r²SCAN+rVV10 predicts that cubic osmium lead hydride OsPb2H6 (Fm-3m) has a D_calc of 9.58 g/cm³, an energy relative to competing phases of 116 meV/atom and an atomization energy per atom of 3.09 eV atom⁻¹.

r²SCAN+rVV10 predicts that K2CN2 (C2/m) has a D_calc of 2.24 g/cm³, an energy relative to competing phases of -167 meV/atom and an atomization energy per atom of 4.46 eV atom⁻¹.

DFT (r2SCAN) predicts that NaCl-type BaO has a D_calc of 5.98 g/cm³, an energy relative to competing phases of -511 meV/atom and an atomization energy per atom of 5.20 eV atom⁻¹. Experimentally, it has a density of 5.992 g/cm³ (rock salt, 298 K, X-ray density) and a cohesive energy of 5.04 eV per atom (with the zero-point motion left in, extrapolated to 0 K, from enthalpies of formation and atomisation).

DFT (r2SCAN) gives Li2Se2O5 (C2) a D_calc of 3.10 g/cm³, an energy relative to competing phases of 26 meV/atom and an atomization energy per atom of 3.84 eV atom⁻¹.

r²SCAN+D4 gives Ga2Se5 (I4/m) a D_calc of 5.17 g/cm³ and an energy relative to competing phases of 43 meV/atom.

r²SCAN+rVV10 predicts that rhombohedral Nb3P2Te2 (R-3m) has a D_calc of 6.83 g/cm³, an energy relative to competing phases of 183 meV/atom, an atomization energy per atom of 5.33 eV atom⁻¹ and a density of states at the Fermi level of 0.43 per eV per atom.

r²SCAN+rVV10 gives monoclinic W2O3SBr4 (Cm) a D_calc of 5.11 g/cm³, an energy relative to competing phases of 82 meV/atom and an atomization energy per atom of 4.68 eV atom⁻¹.

DFT (r2SCAN) predicts that monoclinic LiSbO3 (C2/m) has a D_calc of 5.06 g/cm³, an energy relative to competing phases of 16 meV/atom and an atomization energy per atom of 4.37 eV atom⁻¹.